| crystal | space group | system | theory | remark | result | experiment |
|---|---|---|---|---|---|---|
| α-GeSe | Pnma | freestanding sheet, 1 ML | LDA | doubtful | electron effective mass 0.20 m_e | - |
| RuNi (100) | C2/m | slab thickness = 12.5 Å | PBEsol | - | density of states within about 0.2 eV of the Fermi level 1.293 states/eV per atom | - |
| FeRh | - | (110) slab, thickness of about 10 Å, with substitution of the outermost Fe by Al | PBEsol | - | magnetic moment 1.28 μB/atom | - |
| Sc$_{3}$AlN$_{4}$ | Pmmm | neutral V$_\text{N}$ (site 3 of 3), 32-atom supercell under +0.75% (100) biaxial strain ({110} of the parent cubic lattice), pure-element chemical potentials | PET-OMAD-S (machine-learned potential) | - | formation energy 4.25 eV | - |
| Ta2O5 | Cmmm | neutral H interstitial, 28-atom cell | PBEsol | - | calculated widest gap near the Fermi level 2.211 eV; calculated gap between filled and empty levels 0.000 eV | undoped Ta2O5 (phase not stated): band gap 4.2 eV (300 K) |
| PtNiSi2 | Pmn21 | (100) surface, 7.0 Å film | PBE | - | work function 4.84 eV | - |
| ZnTe (110) | - | slab thickness = 17.5 Å | PBE | - | ionization potential 5.18 eV | ionisation energy 5.76 eV ((110) face) |
| Mg$_{2}$ZnO$_{3}$ (100) | P2$_{1}$/m | slab thickness = 5.1 Å | LDA | - | mean distance to the nearest neighbour 1.872 Å; distance between the film's outermost nuclei 4.418 Å; shortest distance between two atoms 1.861 Å | - |
| WSeS | P$\bar{3}$m1 | freestanding sheet, layer count 2 | LAK | - | ionization potential 5.81 eV | - |
| Zr2W4NbHfSi8 | Pm, monoclinic | - | r2SCAN | - | formation energy -0.36 eV/atom | - |
| PdAu3 | Fm-3m | - | PBE | - | density 16.70 g/cm³; mean distance to the nearest neighbour 2.824 Å; lattice constant a 6.522 Å; mean distance from Au to its 8 nearest neighbours 2.824 Å; mean distance from Pd to its 8 nearest neighbours 2.824 Å | - |
| ZnCr$_{2}$S$_{4}$ | I4$_{1}$/amd | P$_\text{S}$, 1/16 substitution | PBE | - | lattice constant a 7.096 Å; lattice constant c 9.996 Å; mean distance from the doped site to its 4 nearest neighbours 2.367 Å; change in volume per atom -0.399 % | - |